Relaxed structures from a DFT study of interstitial Fe in ZrO2 (P42/nmc)

They can include metastable forms and reference structures, such as a clean host or a free molecule. Learned potentials proposed many of the starting structures, and made any amorphous part.

A periodic cell (FeO40Zr20, charge -2), relaxed in r2SCAN with forces of up to 0.20 eV/Å left:
61
Lattice="3.6008 7.2017 -5.2272 3.6008 7.2017 5.2272 7.2017 -3.6008 -5.2272" pbc="T T T"
O 9.889 2.673 -8.125
O 8.131 4.524 -7.616
Zr 6.314 4.493 -6.564
Zr 9.902 4.476 -6.554
O 6.318 6.295 -5.553
O 6.288 2.696 -5.51
O 9.917 2.705 -5.511
O 10.015 6.222 -5.522
O 13.423 9.858 -5.545
O 8.465 8.08 -5.086
O 8.123 0.91 -5.026
O 4.558 4.529 -5.006
O 8.077 4.488 -5.026
O 11.638 8.093 -4.98
Zr 8.138 -0.962 -3.983
Zr 8.105 2.698 -3.96
Zr 4.499 6.401 -3.994
Zr 8.073 6.359 -3.983
Zr 8.11 9.802 -3.991
Zr 11.706 9.902 -3.982
Zr 4.487 2.788 -3.906
Zr 11.672 6.317 -3.902
Fe 6.305 8.099 -3.221
O 6.319 -0.861 -2.88
O 2.691 2.733 -2.89
O 6.297 2.657 -2.917
O 9.912 2.742 -2.918
O 6.284 6.19 -2.928
O 9.891 6.261 -2.879
O 9.923 9.927 -2.896
O 6.325 10.008 -2.924
O 8.151 0.949 -2.398
O 4.502 4.448 -2.369
O 8.062 4.451 -2.397
O 11.682 8.079 -2.39
O 8.108 11.756 -2.369
O 4.477 0.891 -2.336
O 4.514 8.106 -2.281
O 8.095 8.096 -2.281
Zr 6.33 0.862 -1.368
Zr 9.882 4.537 -1.365
Zr 6.309 11.733 -1.352
Zr 2.704 0.9 -1.268
Zr 2.697 4.51 -1.336
Zr 6.306 4.471 -1.349
Zr 9.912 8.126 -1.326
Zr 6.304 8.104 -0.936
O 2.686 2.708 -0.324
O 6.383 2.742 -0.317
O 9.788 6.379 -0.296
O 6.312 6.203 -0.212
O 6.289 10.003 -0.209
O 0.535 0.921 0.147
O 4.444 4.472 0.221
O 8.162 4.508 0.246
O 4.551 8.063 0.352
O 8.051 8.14 0.354
Zr 4.522 6.212 1.325
Zr 8.14 6.284 1.323
O 6.319 6.265 2.335
O 4.531 8.107 2.893

A periodic cell (FeO40Zr20, charge -1, atomic moments summing to 1.1 μB), relaxed in r2SCAN with forces of up to 0.16 eV/Å left:
61
Lattice="3.6008 7.2017 -5.2272 3.6008 7.2017 5.2272 7.2017 -3.6008 -5.2272" pbc="T T T"
O 9.872 2.671 -8.098
O 8.121 4.538 -7.604
Zr 9.919 4.482 -6.574
Zr 6.322 4.509 -6.532
O 6.292 2.683 -5.507
O 9.917 2.717 -5.507
O 9.95 6.241 -5.495
O 6.322 6.354 -5.538
O 13.471 9.851 -5.518
O 8.149 0.924 -5.014
O 4.576 4.502 -5.025
O 8.059 4.474 -5.015
O 8.29 8.093 -5.003
O 11.618 8.106 -4.969
Zr 8.079 -0.877 -3.959
Zr 4.457 6.298 -3.968
Zr 8.132 6.269 -3.958
Zr 8.152 9.909 -3.967
Zr 8.104 2.698 -3.938
Zr 4.503 2.754 -3.923
Zr 11.674 6.327 -3.911
Zr 11.706 9.901 -3.95
Fe 6.305 8.1 -3.335
O 6.294 6.124 -2.961
O 6.316 10.077 -2.959
O 6.301 -0.862 -2.852
O 2.687 2.686 -2.904
O 6.297 2.698 -2.904
O 9.911 2.7 -2.905
O 9.908 6.261 -2.852
O 9.937 9.93 -2.87
O 4.502 0.917 -2.355
O 8.097 0.955 -2.364
O 4.471 4.439 -2.381
O 8.113 4.446 -2.367
O 11.689 8.064 -2.376
O 8.138 11.765 -2.383
O 4.511 8.094 -2.345
O 8.1 8.109 -2.343
Zr 2.703 0.901 -1.385
Zr 6.299 4.479 -1.381
Zr 6.31 11.723 -1.38
Zr 6.295 0.881 -1.297
Zr 2.685 4.492 -1.306
Zr 9.913 4.518 -1.299
Zr 9.893 8.12 -1.344
Zr 6.305 8.103 -1.009
O 2.686 2.647 -0.31
O 6.334 2.749 -0.289
O 9.855 6.36 -0.268
O 6.316 6.205 -0.235
O 6.29 10 -0.233
O 0.705 0.906 0.216
O 4.43 4.5 0.204
O 8.185 4.496 0.256
O 4.534 8.087 0.307
O 8.071 8.117 0.31
Zr 4.504 6.249 1.302
Zr 8.137 6.274 1.316
O 6.32 6.314 2.323
O 4.506 8.085 2.869

A periodic cell (FeO40Zr20, charge -1, atomic moments summing to 1.2 μB), relaxed in r2SCAN with forces of up to 0.16 eV/Å left:
61
Lattice="3.6008 7.2017 -5.2272 3.6008 7.2017 5.2272 7.2017 -3.6008 -5.2272" pbc="T T T"
O 9.856 2.695 -8.125
O 8.088 4.574 -7.605
Zr 6.264 4.531 -6.565
Zr 9.855 4.493 -6.541
O 9.884 2.702 -5.526
O 6.318 2.77 -5.458
O 6.367 6.334 -5.517
O 9.926 6.29 -5.534
O 13.611 9.958 -5.542
O 11.987 8.119 -5.064
O 4.534 4.53 -4.98
O 8.125 4.489 -5.015
O 8.108 0.896 -4.948
O 8.192 8.14 -4.795
Zr 4.421 6.318 -3.955
Zr 11.603 6.37 -3.973
Zr 11.611 9.876 -3.982
Zr 8.023 10.063 -3.967
Zr 8.049 -0.906 -3.879
Zr 4.421 2.742 -3.868
Zr 8.035 2.717 -3.909
Zr 8 6.234 -3.94
Fe 9.717 8.142 -3.391
O 6.265 -0.837 -2.864
O 6.254 2.742 -2.892
O 2.613 2.767 -2.87
O 9.855 2.751 -2.92
O 9.834 6.157 -2.882
O 6.222 6.305 -2.878
O 6.271 9.94 -2.863
O 9.835 10.134 -2.908
O 8.066 0.948 -2.37
O 4.433 4.507 -2.374
O 8.024 4.489 -2.397
O 4.453 8.14 -2.38
O 11.56 8.148 -2.364
O 8.066 11.807 -2.387
O 4.452 1.02 -2.199
O 8.082 8.067 -2.18
Zr 2.603 4.531 -1.37
Zr 9.824 4.494 -1.362
Zr 2.614 0.941 -1.311
Zr 6.263 0.93 -1.251
Zr 6.233 4.554 -1.332
Zr 6.24 8.117 -1.314
Zr 6.269 11.708 -1.335
Zr 9.846 8.089 -0.998
O 2.748 2.757 -0.278
O 6.317 2.769 -0.317
O 6.342 6.345 -0.265
O 6.425 9.875 -0.285
O 9.946 6.214 -0.189
O 8.092 4.516 0.191
O 4.537 4.602 0.204
O 4.494 8.118 0.214
O 1.012 0.928 0.278
O 8.188 8.093 0.449
Zr 8.07 6.226 1.322
Zr 4.471 6.374 1.301
O 6.282 6.355 2.34
O 4.471 8.084 2.866

A periodic cell (FeO40Zr20, charge -2), relaxed in r2SCAN with forces of up to 0.22 eV/Å left:
61
Lattice="3.6008 7.2017 -5.2272 3.6008 7.2017 5.2272 7.2017 -3.6008 -5.2272" pbc="T T T"
O 9.879 2.729 -8.052
O 8.024 4.509 -7.568
Fe 11.227 6.328 -6.887
Zr 9.784 4.391 -6.495
Zr 6.237 4.518 -6.471
O 9.793 6.319 -5.569
O 6.347 2.701 -5.472
O 6.446 6.358 -5.521
O 9.915 2.647 -5.402
O 13.534 9.872 -5.43
O 8.104 0.925 -5.022
O 11.674 8.234 -4.963
O 8.109 4.484 -4.913
O 8.15 8.197 -4.934
O 4.725 4.563 -4.836
Zr 8.088 -0.915 -4.07
Zr 11.679 6.332 -4.144
Zr 4.479 2.708 -3.865
Zr 8.031 2.678 -3.931
Zr 4.461 6.316 -3.887
Zr 8.085 6.351 -3.908
Zr 8.105 9.954 -3.88
Zr 11.661 9.971 -3.873
O 6.243 -0.949 -3.056
O 9.914 6.408 -2.986
O 2.636 2.73 -2.875
O 6.268 6.322 -2.883
O 6.328 9.951 -2.92
O 9.807 2.688 -2.821
O 6.295 2.776 -2.808
O 9.86 9.935 -2.825
O 4.448 0.941 -2.364
O 7.993 0.911 -2.407
O 4.454 8.123 -2.367
O 11.683 8.217 -2.364
O 4.461 4.529 -2.281
O 8.098 4.601 -2.327
O 8.059 8.12 -2.337
O 8.061 11.746 -2.27
Zr 2.622 0.909 -1.354
Zr 9.877 4.433 -1.29
Zr 2.625 4.488 -1.32
Zr 6.289 4.617 -1.296
Zr 9.864 8.102 -1.343
Zr 6.2 8.259 -1.283
Zr 6.13 11.623 -1.321
Zr 6.191 1.083 -1.232
O 10.008 6.28 -0.402
O 2.698 2.705 -0.292
O 6.36 6.357 -0.26
O 6.354 2.849 -0.179
O 6.633 9.969 -0.152
O 0.945 0.841 0.202
O 4.522 4.53 0.315
O 8.177 4.543 0.273
O 4.537 8.025 0.287
O 8.241 8.099 0.301
Zr 8.028 6.335 1.298
Zr 4.418 6.29 1.374
O 6.259 6.325 2.357
O 4.44 8.048 2.864

A periodic cell (FeO96Zr48, charge +6, atomic moments summing to 1.9 μB), relaxed in r2SCAN:
145
Lattice="0 -7.2017 10.4544 7.2017 -10.8025 0 7.2017 10.8025 0" pbc="T T T"
O 4.599 -6.392 0.242
O 8.229 -6.24 0.165
O 4.553 -2.88 0.201
O 8.037 0.884 0.19
O 11.764 0.885 0.191
O 8.004 4.411 0.241
O 4.375 4.561 0.165
O 8.054 7.922 0.194
O 7.944 -2.607 0.252
O 11.864 -2.607 0.255
O 1.334 0.928 0.427
O 4.064 0.929 0.427
Zr 0.85 -1.14 1.186
Zr 4.549 -1.137 1.187
Zr 7.837 -7.927 1.276
Zr 4.496 -4.639 1.319
Zr 8.09 -4.41 1.268
Zr 11.716 -4.412 1.269
Zr 8.086 -0.867 1.342
Zr 11.716 -0.868 1.341
Zr 8.16 2.642 1.29
Zr 11.642 2.643 1.289
Zr 4.763 2.874 1.278
Zr 8.108 6.165 1.318
O 2.699 2.865 1.485
Fe 2.699 1.096 1.69
O 9.901 -0.914 2.346
O 6.205 -0.725 2.33
O 13.596 -0.736 2.333
O 2.699 -0.634 2.252
O 6.182 -8.108 2.408
O 2.7 -4.495 2.405
O 6.3 -4.488 2.351
O 9.9 -4.45 2.383
O 6.418 2.689 2.409
O 9.902 2.69 2.37
O 6.303 6.319 2.35
O 8.112 -6.369 2.817
O 0.964 -2.602 2.812
O 4.436 -2.597 2.817
O 8.059 -2.622 2.845
O 11.739 -2.623 2.846
O 8.119 0.869 2.85
O 4.49 4.436 2.815
O 8.382 -9.463 2.895
O 4.479 -6.275 2.882
O 11.686 0.867 2.851
O 4.215 1.343 2.897
O 8.122 4.526 2.88
Zr 6.286 -9.885 3.922
Zr 2.699 -6.341 3.948
Zr 6.3 -6.296 3.927
Zr 9.9 -6.152 3.928
Zr 6.261 -2.692 3.908
Zr 13.539 -2.688 3.905
Zr 9.899 -2.626 3.869
Zr 6.314 0.916 3.921
Zr 9.901 0.907 3.914
Zr 6.299 4.507 3.929
Zr 2.698 -2.843 3.997
Zr 2.698 0.862 4.301
O 6.383 -11.693 4.946
O 9.901 -7.996 4.943
O 6.214 -0.894 4.945
O 6.391 -8.095 4.967
O 6.277 -4.484 4.961
O 13.521 -4.483 4.961
O 9.899 -4.417 4.979
O 2.696 -1.02 5.03
O 9.9 -0.858 4.982
O 6.208 2.708 4.966
O 9.894 2.67 4.979
O 2.702 -4.57 5.084
O 4.606 -9.899 5.422
O 8.104 -6.227 5.43
O 11.694 -6.23 5.431
O 0.888 -2.757 5.428
O 4.509 -2.758 5.431
O 8.064 -2.663 5.44
O 11.738 -2.663 5.439
O 7.988 0.901 5.419
O 8.15 -9.915 5.519
O 4.562 -6.34 5.483
O 4.451 0.885 5.515
O 8.038 4.468 5.482
Zr 8.067 -11.764 6.538
Zr 4.541 -8.124 6.535
Zr 8.103 -8.03 6.479
Zr 11.694 -8.036 6.483
Zr 0.78 -4.526 6.492
Zr 4.615 -4.526 6.494
Zr 8.127 -4.438 6.496
Zr 11.671 -4.436 6.494
Zr 4.532 -0.96 6.534
Zr 8.092 -0.887 6.504
Zr 11.704 -0.884 6.503
Zr 8.056 2.676 6.532
O 2.697 -8.131 7.539
O 6.279 -11.732 7.574
O 9.901 -11.707 7.609
O 6.343 -8.122 7.567
O 9.895 -8.135 7.555
O 2.698 -4.593 7.564
O 13.459 -4.55 7.577
O 6.34 -4.543 7.577
O 9.899 -4.491 7.577
O 9.899 -0.953 7.568
O 6.314 -0.928 7.574
O 6.256 2.683 7.569
O 8.107 -13.513 8.007
O 4.488 -9.929 8.046
O 8.143 -6.33 8.025
O 11.654 -6.337 8.025
O 4.491 -2.717 8.008
O 8.11 0.877 8.041
O 8.096 -9.962 8.098
O 0.869 -6.379 8.118
O 4.528 -6.382 8.12
O 8.092 -2.721 8.076
O 11.708 -2.726 8.076
O 4.5 0.852 8.097
Zr 2.698 -6.639 9.044
Zr 6.385 -6.331 9.037
Zr 13.414 -6.331 9.034
O 2.696 -4.516 9.036
Zr 6.321 -13.499 9.096
Zr 2.695 -10.112 9.09
Zr 6.303 -9.941 9.12
Zr 9.897 -9.791 9.065
Zr 9.9 -6.333 9.122
Zr 9.9 -2.778 9.085
Zr 6.275 -2.7 9.096
Zr 2.699 -2.387 9.112
Zr 6.292 0.862 9.119
O 6.451 -15.367 10.177
O 6.381 -11.758 10.165
O 2.701 -8.354 10.181
O 6.056 -8.05 10.151
O 9.902 -8.081 10.22
O 6.148 -4.566 10.178
O 9.9 -4.546 10.21
O 6.216 -0.956 10.165
O 9.903 -1.043 10.227
O 6.542 2.751 10.152
O 9.902 -11.494 10.26

A periodic cell (FeO96Zr48, charge +5, atomic moments summing to 1 μB), relaxed in r2SCAN:
145
Lattice="0 -7.2017 10.4544 7.2017 -10.8025 0 7.2017 10.8025 0" pbc="T T T"
O 4.586 -6.376 0.235
O 8.217 -6.236 0.153
O 4.543 -2.847 0.206
O 8.036 0.895 0.192
O 11.756 0.895 0.19
O 8.009 4.427 0.231
O 4.382 4.567 0.151
O 8.058 7.955 0.203
O 7.937 -2.606 0.255
O 11.854 -2.607 0.251
O 1.315 0.942 0.388
O 4.08 0.942 0.387
Zr 0.869 -1.098 1.2
Zr 4.525 -1.097 1.2
Zr 7.872 -7.948 1.266
Zr 4.498 -4.614 1.307
Zr 8.087 -4.415 1.261
Zr 11.711 -4.417 1.26
Zr 8.082 -0.86 1.333
Zr 11.716 -0.862 1.329
Zr 8.149 2.659 1.28
Zr 11.647 2.656 1.28
Zr 4.723 2.853 1.266
Zr 8.099 6.189 1.307
O 2.697 2.923 1.546
Fe 2.697 1.085 1.683
O 6.302 -4.487 2.34
O 9.9 -0.898 2.331
O 13.583 -0.756 2.322
O 2.696 -0.711 2.284
O 6.212 -0.749 2.319
O 6.293 6.315 2.336
O 6.189 -8.088 2.388
O 2.696 -4.481 2.38
O 9.899 -4.455 2.364
O 6.406 2.707 2.386
O 9.899 2.692 2.354
O 8.1 -6.352 2.814
O 0.939 -2.626 2.813
O 4.455 -2.622 2.816
O 8.067 -2.624 2.841
O 11.728 -2.625 2.84
O 8.104 0.877 2.848
O 11.694 0.88 2.846
O 4.495 4.449 2.812
O 8.324 -9.539 2.89
O 4.473 -6.262 2.87
O 4.268 1.265 2.89
O 8.122 4.537 2.865
Zr 6.314 -9.875 3.894
Zr 2.694 -6.319 3.937
Zr 6.297 -6.29 3.908
Zr 9.897 -6.165 3.898
Zr 6.267 -2.683 3.899
Zr 13.529 -2.677 3.898
Zr 9.897 -2.627 3.865
Zr 6.279 0.925 3.893
Zr 9.897 0.916 3.9
Zr 6.297 4.512 3.907
Zr 2.696 -2.809 3.955
Zr 2.695 0.845 4.252
O 6.371 -11.678 4.934
O 9.9 -8.009 4.895
O 6.282 -4.481 4.949
O 13.513 -4.479 4.946
O 6.219 -0.88 4.931
O 6.211 2.713 4.948
O 6.382 -8.09 4.953
O 9.895 -4.421 4.959
O 2.696 -1.019 5.039
O 9.896 -0.855 4.964
O 9.89 2.687 4.961
O 2.701 -4.54 5.055
O 4.585 -9.889 5.422
O 8.106 -6.229 5.428
O 11.689 -6.231 5.427
O 0.871 -2.741 5.424
O 4.525 -2.743 5.424
O 8.063 -2.658 5.438
O 11.73 -2.657 5.437
O 8.001 0.911 5.423
O 8.152 -9.911 5.518
O 4.552 -6.327 5.469
O 4.446 0.89 5.511
O 8.045 4.482 5.467
Zr 8.065 -11.753 6.532
Zr 4.537 -8.113 6.521
Zr 8.098 -8.033 6.468
Zr 11.697 -8.036 6.468
Zr 0.776 -4.514 6.475
Zr 4.615 -4.512 6.476
Zr 8.125 -4.437 6.484
Zr 11.669 -4.435 6.483
Zr 4.534 -0.95 6.524
Zr 8.094 -0.872 6.492
Zr 11.703 -0.868 6.493
Zr 8.06 2.687 6.515
O 2.696 -8.121 7.531
O 9.895 -8.125 7.531
O 2.697 -4.573 7.542
O 6.276 -11.722 7.564
O 9.9 -11.691 7.606
O 6.336 -8.118 7.552
O 6.336 -4.528 7.562
O 9.897 -4.492 7.562
O 13.459 -4.535 7.561
O 6.317 -0.922 7.561
O 9.898 -0.939 7.555
O 6.26 2.691 7.551
O 8.106 -13.5 8.002
O 4.486 -9.92 8.046
O 8.132 -6.324 8.027
O 11.66 -6.331 8.026
O 4.489 -2.703 8.001
O 8.109 0.886 8.044
O 8.092 -9.945 8.099
O 0.87 -6.363 8.097
O 4.526 -6.368 8.099
O 8.094 -2.72 8.071
O 11.704 -2.724 8.072
O 4.506 0.866 8.094
Zr 2.698 -6.623 9.042
Zr 6.37 -6.319 9.038
Zr 13.426 -6.32 9.033
O 2.696 -4.501 9.014
Zr 6.318 -13.492 9.095
Zr 2.696 -10.093 9.088
Zr 6.298 -9.92 9.122
Zr 9.9 -9.786 9.054
Zr 9.898 -6.32 9.11
Zr 9.899 -2.767 9.079
Zr 6.275 -2.693 9.09
Zr 2.698 -2.377 9.102
Zr 6.298 0.882 9.12
O 6.068 -8.041 10.141
O 6.526 2.76 10.143
O 6.444 -15.353 10.163
O 6.361 -11.744 10.16
O 9.897 -11.489 10.249
O 2.699 -8.335 10.173
O 9.896 -8.074 10.2
O 6.151 -4.55 10.164
O 9.898 -4.535 10.193
O 9.9 -1.026 10.211
O 6.231 -0.942 10.155

A periodic cell (FeO96Zr48, charge -2), relaxed in r2SCAN:
145
Lattice="0 -7.2017 10.4544 7.2017 -10.8025 0 7.2017 10.8025 0" pbc="T T T"
O 7.764 -9.895 0.135
O 4.835 0.9 0.133
O 8.094 -6.325 0.241
O 4.495 -2.678 0.237
O 4.501 4.475 0.241
O 8.103 8.128 0.238
O 4.448 -6.261 0.285
O 8.151 -2.741 0.322
O 11.654 -2.74 0.321
O 8.133 0.899 0.277
O 11.669 0.902 0.279
O 8.147 4.542 0.282
Zr 8.11 -8.186 1.277
Zr 8.103 -4.555 1.314
Zr 11.698 -4.555 1.311
Zr 4.505 -4.45 1.301
Zr 8.089 -0.915 1.307
Zr 11.713 -0.914 1.303
Zr 0.901 -0.809 1.27
Zr 4.494 -0.814 1.273
Zr 4.497 2.612 1.272
Zr 8.086 2.719 1.286
Zr 11.717 2.719 1.293
Zr 8.099 6.353 1.298
Fe 2.7 0.899 2.045
O 9.906 -7.98 2.33
O 2.7 -4.495 2.331
O 6.3 -4.501 2.336
O 2.696 -1.025 2.323
O 9.899 2.708 2.332
O 6.301 6.302 2.333
O 6.29 -8.109 2.352
O 9.9 -4.509 2.36
O 6.308 -0.891 2.361
O 9.903 -0.906 2.358
O 13.494 -0.888 2.36
O 6.312 2.688 2.352
O 4.501 -6.3 2.884
O 8.096 -6.264 2.897
O 0.892 -2.747 2.894
O 4.505 -2.744 2.894
O 8.1 -2.7 2.913
O 11.704 -2.702 2.911
O 8.107 0.899 2.883
O 11.696 0.904 2.883
O 4.508 4.544 2.897
O 8.098 4.501 2.881
O 8.12 -9.897 2.986
O 4.481 0.897 2.986
Zr 6.287 -9.905 3.915
Zr 2.697 -6.319 3.886
Zr 6.304 -6.309 3.917
Zr 9.903 -6.263 3.902
Zr 2.698 -2.738 3.897
Zr 6.291 -2.693 3.923
Zr 9.903 -2.682 3.913
Zr 13.51 -2.696 3.92
Zr 6.314 0.903 3.916
Zr 9.901 0.899 3.9
Zr 6.299 4.496 3.916
Zr 2.7 0.898 4.339
O 2.701 -4.523 4.945
O 6.305 -4.501 4.946
O 13.497 -4.501 4.945
O 9.903 2.7 4.942
O 6.314 -11.699 4.976
O 6.331 -8.111 4.966
O 9.899 -4.487 4.965
O 6.274 -0.892 4.976
O 9.9 -0.89 4.961
O 6.281 2.696 4.968
O 9.896 -8.002 5.067
O 2.702 -1.003 5.06
O 4.508 -9.899 5.486
O 4.512 -6.314 5.478
O 8.071 -6.281 5.505
O 11.727 -6.281 5.503
O 0.869 -2.724 5.505
O 4.53 -2.724 5.507
O 8.094 -2.686 5.51
O 11.703 -2.689 5.51
O 8.094 0.903 5.486
O 8.093 4.492 5.48
O 8.114 -9.908 5.618
O 4.485 0.902 5.62
Zr 4.495 -8.099 6.53
Zr 0.9 -4.526 6.529
Zr 4.498 -4.528 6.526
Zr 8.11 -4.485 6.534
Zr 11.694 -4.486 6.536
Zr 8.101 -0.886 6.537
Zr 11.705 -0.889 6.533
Zr 8.103 2.705 6.528
Zr 8.092 -11.761 6.588
Zr 8.101 -8.051 6.586
Zr 11.693 -8.047 6.588
Zr 4.516 -0.954 6.588
O 2.699 -8.144 7.537
O 2.699 -4.443 7.54
O 6.287 -11.711 7.585
O 9.901 -11.707 7.619
O 9.9 -8.169 7.623
O 6.29 -8.057 7.58
O 6.304 -4.536 7.56
O 9.902 -4.455 7.565
O 13.499 -4.538 7.562
O 6.317 -0.908 7.586
O 9.902 -0.886 7.561
O 6.307 2.744 7.579
O 8.081 -13.495 8.105
O 4.515 -9.898 8.089
O 0.934 -6.295 8.079
O 4.462 -6.295 8.078
O 8.16 -6.314 8.089
O 11.642 -6.314 8.091
O 4.519 -2.689 8.106
O 8.101 -2.693 8.116
O 11.704 -2.693 8.116
O 8.086 0.905 8.09
O 8.085 -9.92 8.175
O 4.513 0.88 8.176
Zr 2.699 -9.901 9.129
Zr 6.311 -6.304 9.107
Zr 13.49 -6.298 9.109
Zr 2.701 -2.693 9.15
Zr 6.291 -13.491 9.165
Zr 6.291 -9.909 9.171
Zr 9.899 -9.919 9.191
Zr 2.699 -6.298 9.201
Zr 9.899 -6.313 9.196
Zr 6.312 -2.691 9.164
Zr 9.904 -2.691 9.162
Zr 6.309 0.894 9.172
O 2.698 -8.104 10.135
O 2.698 -4.496 10.142
O 6.433 -4.462 10.15
O 6.16 -15.261 10.152
O 6.296 -11.703 10.203
O 9.902 -11.738 10.211
O 6.433 -8.142 10.165
O 9.902 -8.113 10.21
O 13.372 -8.138 10.163
O 9.9 -4.49 10.173
O 6.301 -0.901 10.203
O 9.897 -0.871 10.167

A periodic cell (FeO96Zr48, charge -1, atomic moments summing to 1.2 μB), relaxed in r2SCAN:
145
Lattice="0 -7.2017 10.4544 7.2017 -10.8025 0 7.2017 10.8025 0" pbc="T T T"
O 4.527 -6.326 0.275
O 8.099 -6.3 0.291
O 4.493 -2.711 0.335
O 8.106 -2.707 0.271
O 11.709 -2.705 0.273
O 0.887 0.91 0.282
O 4.514 0.902 0.3
O 8.091 0.882 0.307
O 11.712 0.886 0.258
O 4.509 4.502 0.293
O 8.077 4.47 0.286
O 8.117 8.091 0.396
Zr 8.114 -8.101 1.317
Zr 4.517 -4.551 1.342
Zr 8.109 -4.499 1.313
Zr 11.712 -4.495 1.317
Zr 8.11 -0.924 1.321
Zr 11.699 -0.903 1.315
Zr 4.508 2.705 1.32
Zr 8.11 2.68 1.332
Zr 11.702 2.671 1.31
Zr 0.904 -0.866 1.362
Zr 4.514 -0.884 1.354
Zr 8.099 6.246 1.361
O 6.309 -8.131 2.346
O 9.91 -4.497 2.344
O 9.905 -0.926 2.327
O 9.91 2.74 2.328
O 9.914 -8.1 2.354
O 2.714 -4.494 2.39
O 6.321 -4.497 2.358
O 2.716 -0.927 2.397
O 6.32 -0.88 2.369
O 13.496 -0.871 2.365
O 6.305 2.694 2.362
O 6.296 6.281 2.374
O 11.686 0.903 2.848
O 8.151 -9.919 2.882
O 4.53 -6.287 2.872
O 8.117 -6.307 2.898
O 4.525 -2.7 2.929
O 8.107 -2.705 2.879
O 11.724 -2.705 2.863
O 4.512 0.887 2.906
O 4.508 4.497 2.901
O 8.108 4.517 2.892
O 0.902 -2.703 2.954
O 8.127 0.913 2.953
Zr 6.295 -9.906 3.898
Zr 2.727 -6.271 3.928
Zr 6.315 -6.302 3.935
Zr 9.911 -6.322 3.938
Zr 6.317 -2.719 3.939
Zr 9.922 -2.734 3.913
Zr 13.499 -2.708 3.945
Zr 6.301 0.892 3.938
Zr 6.303 4.509 3.935
Zr 2.709 -2.699 3.953
Zr 2.705 0.885 3.953
Zr 9.926 0.898 3.992
O 6.422 -8.07 4.944
O 9.956 -0.941 4.913
O 9.949 2.736 4.92
O 6.416 -11.74 4.956
O 9.963 -8.114 4.965
O 2.751 -4.492 4.99
O 6.336 -4.514 4.972
O 9.954 -4.524 4.953
O 13.523 -4.499 4.979
O 2.76 -0.902 4.991
O 6.363 -0.909 4.975
O 6.358 2.699 4.971
O 4.798 -9.903 5.392
O 8.16 -9.907 5.51
O 4.528 -6.293 5.473
O 8.17 -6.304 5.524
O 11.751 -6.313 5.515
O 8.142 -2.754 5.474
O 0.966 -2.71 5.547
O 4.554 -2.703 5.539
O 11.722 -2.717 5.468
O 4.556 0.893 5.52
O 8.131 4.546 5.475
O 8.185 0.894 5.627
Zr 4.457 -8.141 6.5
Zr 8.052 -8.115 6.547
Zr 4.487 -4.527 6.548
Zr 11.696 -4.484 6.531
Zr 8.03 -1.002 6.548
Zr 11.66 -0.865 6.494
Zr 8.031 2.794 6.54
Zr 8.053 -11.7 6.552
Zr 11.671 -8.106 6.555
Zr 0.887 -4.488 6.565
Zr 8.084 -4.525 6.555
Zr 4.465 -0.908 6.566
Fe 9.761 0.899 7.061
O 6.276 -11.675 7.597
O 9.881 -11.704 7.594
O 6.279 -8.141 7.594
O 9.881 -8.112 7.575
O 2.659 -7.921 7.575
O 2.685 -4.502 7.598
O 6.289 -4.512 7.577
O 9.888 -4.515 7.573
O 13.487 -4.499 7.576
O 9.864 -1.087 7.572
O 6.266 -0.906 7.615
O 6.27 2.685 7.609
O 8.08 -13.501 8.139
O 4.393 -9.906 8.131
O 8.077 -9.91 8.127
O 0.849 -6.262 8.127
O 4.498 -6.261 8.138
O 8.077 -6.317 8.135
O 11.682 -6.316 8.118
O 8.053 -2.753 8.128
O 11.698 -2.758 8.121
O 4.478 -2.705 8.144
O 4.476 0.896 8.126
O 8.103 0.88 8.255
Zr 6.244 -9.913 9.125
Zr 2.68 -6.293 9.144
Zr 9.886 -6.319 9.145
Zr 9.887 -2.731 9.133
Zr 6.269 -13.508 9.162
Zr 9.874 -9.913 9.15
Zr 6.272 -6.319 9.171
Zr 13.47 -6.311 9.174
Zr 2.677 -2.702 9.162
Zr 6.272 -2.712 9.181
Zr 6.274 0.893 9.17
Zr 2.667 -9.917 9.463
O 6.306 -15.31 10.19
O 6.283 -11.702 10.2
O 9.905 -11.706 10.199
O 6.275 -8.123 10.201
O 9.903 -8.111 10.184
O 13.524 -8.111 10.215
O 2.701 -4.494 10.205
O 6.285 -4.516 10.198
O 9.902 -4.53 10.184
O 6.314 -0.907 10.222
O 2.699 -8.044 10.28
O 9.9 -0.986 10.279

A periodic cell (FeO40Zr20, charge +6, atomic moments summing to 1.9 μB), relaxed in r2SCAN with forces of up to 0.46 eV/Å left:
61
Lattice="3.6008 7.2017 -5.2272 3.6008 7.2017 5.2272 7.2017 -3.6008 -5.2272" pbc="T T T"
O 9.916 2.632 -8.142
O 8.069 4.426 -7.763
Zr 9.948 4.475 -7.007
Zr 6.226 4.496 -6.677
O 13.432 9.794 -5.559
O 9.324 3.114 -5.503
O 9.273 5.844 -5.527
O 6.493 2.787 -5.379
O 6.423 6.217 -5.385
O 8.196 0.795 -5.125
O 4.5 4.405 -5.102
O 11.497 7.972 -5.084
O 8.207 8.223 -5.101
Fe 9.694 4.493 -4.327
Zr 8.228 -1.027 -3.992
Zr 4.546 6.171 -3.974
Zr 11.626 9.94 -4.015
Zr 8.094 10.056 -4.01
Zr 8.018 2.336 -3.876
Zr 4.572 2.672 -3.897
Zr 7.981 6.626 -3.915
Zr 11.888 6.352 -3.834
O 7.918 4.477 -3.688
O 9.922 3.083 -3.106
O 9.904 5.902 -3.122
O 6.377 -0.898 -2.916
O 2.802 2.79 -2.754
O 6.291 6.325 -2.755
O 6.409 9.865 -2.79
O 9.826 9.948 -2.811
O 6.295 2.567 -2.749
O 4.513 0.854 -2.464
O 4.54 4.506 -2.459
O 11.645 8.024 -2.48
O 4.624 8.111 -2.51
O 8.197 0.868 -2.444
O 8.209 8.022 -2.425
O 8.043 4.464 -2.2
Zr 2.671 4.433 -1.399
Zr 6.417 8.1 -1.403
Zr 2.812 0.835 -1.305
Zr 6.286 0.993 -1.348
Zr 10.051 4.465 -1.242
Zr 6.157 4.638 -1.225
Zr 9.961 8.232 -1.244
Zr 6.286 11.539 -1.214
O 9.979 6.317 -0.358
O 2.736 2.655 -0.206
O 6.277 2.829 -0.199
O 6.271 6.419 -0.124
O 6.225 9.79 -0.12
O 8.164 4.541 0.14
O 4.336 4.679 0.133
O 0.903 0.787 0.172
O 4.212 8.121 0.224
O 8.222 8.159 0.15
Zr 8.197 6.334 1.221
Zr 4.724 6.344 1.405
O 6.419 6.243 2.454
O 4.423 4.656 2.762
O 4.683 8.106 2.82
